Simulation summary

Q: What does PW91 give for an ultrathin sheet of CaH2O2?
A: The valence band maximum below the vacuum level is 4.98 eV.

Task: estimate the DFT (PBEsol) result for Sn2Si4C5Ge (space group Pm) (ε_[100] = -2.4%, uniaxial).
Answer: volume 13.1 Å3/atom

Q: What does PBE+D4 give for ordered GaSe0.5S0.5 (space group P-6m2)?
A: The volume is 22.5 Å3/atom.

Q: What does PBE+D3 give for ordered HgS0.5Se0.25Te0.25 (space group P3m1) (P3m1 ordering, 10% unlike pairs)?
A: The volume is 29.6 Å3/atom.

Task: estimate the DFT (PBEsol) result for W2CrO9 (space group Cmmm).
Answer: electronic density of states near the Fermi level (within about 0.4 eV) 0.229 states/eV per atom

Q: What does DFT (PBE) give for hexagonal close-packed Zn?
A: The electronic density of states near the Fermi level (within about 0.2 eV) is 0.197 states/eV per atom, the isotropically averaged Drude plasma energy is 9.065 eV, the ωp (basal plane) is 8.712 eV, the Drude plasma energy ħω_p along the c axis is 9.733 eV, the orientationally averaged ρλ figure of merit is 9.410 10⁻¹⁶ Ω m² and the (ρλ)_ab is 9.842 10⁻¹⁶ Ω m².
As measured, it has a plasma energy of 10 eV.

Q: What does DFT (PBEsol) give for tetragonal PbTiO3 (space group P4mm) (+3% uniaxial strain along [110])?
A: The strain energy is 6.346 meV/atom.

Q: What does DFT (PBE) give for a sheet of PtTe2?
A: The conduction band minimum below the vacuum level is 3.95 eV.

Task: estimate the DFT (PBE) result for ordered Sc0.5Al0.5N (space group P3m1) (ε_[11-20] = +2.4%, uniaxial).
Answer: wavenumber of the lowest-lying optical phonon at the Brillouin zone centre (negative if imaginary) 206.8 cm⁻¹ and average high-frequency dielectric constant 5.906

Task: estimate the PET-OMat-S (machine-learned potential) result for CuSnTeSe (space group R3m).
Answer: second-order elastic constant C44 21.69 GPa, ν (Hill average) 0.359, longitudinal sound velocity vl (polycrystalline) 3.467 km s⁻¹, aggregate shear-wave velocity VS 1.624 km s⁻¹ and Debye temperature ΘD from the average sound velocity 189.9 K

Q: What does DFT (PBE) give for Cr3NiO6 (space group R3) (remark: not the ground state; doubtful)?
A: The magnetic moment is 1.00 Bohr magnetons per atom.

Q: What does rev-vdW-DF2 give for FeNiSSe (space group Pmm2) (-1% biaxial strain in the (001) plane)?
A: The lattice parameter a is 3.637 Å, the b lattice parameter is 3.651 Å, the lattice parameter c is 5.140 Å, the density is 5.487 g/cc, the mean distance to the closest neighbouring atom is 2.240 Å and the minimum distance from Fe to its nearest neighbors is 2.203 Å.

Task: estimate the revPBE+D3(BJ) result for Cd4SSeTe2 (space group Pm).
Answer: volume 30.2 Å3/atom

Q: What does DFT (LDA) give for a sheet of In3GaSe3S (+0.75% biaxial strain in its plane)?
A: The me* is 0.19 m_0.

Q: What does DFT (PBEsol) give for PrAu2Al2 (space group P4/nmm) (+1.5% biaxial (110) strain at constant perpendicular cell length) (remark: doubtful: the run may have ended in a false, metastable or unconverged electronic or spin state)?
A: The electronic density of states near the Fermi level (within about 0.2 eV) is 1.889 states/eV per atom, the near-EF spin polarization is 71.58 %, the maximum local spin moment is 2.064 μB and the strain energy is 2.128 meV/atom.

Task: estimate the DFT (PBE) result for ThCr2Si2-type BaRu2As2 ((001) in-plane biaxial strain of -1.5%).
Answer: calculated band-gap energy 0.00 eV
Experiment gives unstrained BaRu2As2 (I4/mmm) a band gap of 0 eV (a metal, no gap).

Task: estimate the DFT (PBE) result for ordered Hf0.5Ti0.5Si2 (space group Amm2) ((010) in-plane biaxial strain of -1.5%).
Answer: volume 15.1 Å3/atom

Task: estimate the DFT (PBEsol) result for ordered Cd0.8Hg0.2S (space group I-4).
Answer: incompressibility 61 GPa

Q: What does DFT (PBEsol) give for a sheet of MgCaCl4?
A: The conduction band minimum below the vacuum level is 2.66 eV.

Q: What does DFT (PBE) give for Ba2TiMnO6 (space group P4/mmm) (in the Sr2TiMnO6 lattice)?
A: The magnetic moment is 0.30 Bohr magnetons per atom.

Task: estimate the MACE-MPA-0+D3(BJ) (machine-learned potential) result for In3P2As (space group P63mc).
Answer: volume 26.8 Å3/atom

Q: What does MACE-MPA-0 (machine-learned potential) give for ordered Sr0.5Ca0.5PbSe3 (space group I-42m)?
A: The volume is 32.1 Å3/atom.

Q: What does DFT (r2SCAN) give for Ba3BVO7 (space group P6_3mc)?
A: The maximum local spin moment is 0.000 μB.

Q: What does DFT (PBEsol) give for HfZrCN (space group P2_1/m) (shear strain of +2.25% between the [100] and [010] directions)?
A: The calculated band-gap energy is 0.00 eV.